crystal	space group	case	expt.	theory	result
cubic BaTiO3	Pm-3m	-2% biaxial strain in the (001) plane	unstrained BaTiO3 (Pm-3m): volume 12.87 Å³/atom (diffraction)	rigid-ion Morse (force field)	volume 12.6 Å³/atom
cubic ScN	-	-2.4% uniaxial strain along [110]	-	DFT-LDA	density of states within about 0.2 eV of the Fermi level 0.037 states/eV per atom; energy relative to the unstrained cell 8.577 meV/atom; uniaxial stress, positive in tension -10.59 GPa